Simulation summary

| formula | symmetry | case | functional | computed band gap [eV] | measured |
|---|---|---|---|---|---|
| K2SnHfSe4 | P2/m | +3.38% shear strain between [100] and [010] | HISS+SOC | 0.73 | - |
| Sc$_{2}$AlSiGe | Imm2 | - | r²SCAN | 0.00 | - |
| macedonite (PbTiO$_{3}$) | - | -1% biaxial strain in the (110) plane | HSE | 3.00 | - |
| B$_{2}$PSb | R3m | +1.5% uniaxial strain along [0001], other dimensions held | HSE | 0.85 | - |
| Ba$_{4}$SrAu$_{2}$S$_{7}$O | Cm | - | GW (G₀W₀@r2SCAN) | 1.62 | - |
| PbSbO$_{2}$I | I4mm | - | HSE | 2.12 | PbSbO2I (alloy, I4/mmm): band gap 2.48 eV (UV/Vis diffuse reflectance) |
| Cs$_{2}$PdS$_{2}$ | Immm | - | HSE | 2.25 | - |
| NaAuTe | F-43m | - | mTASK | 0.00 | - |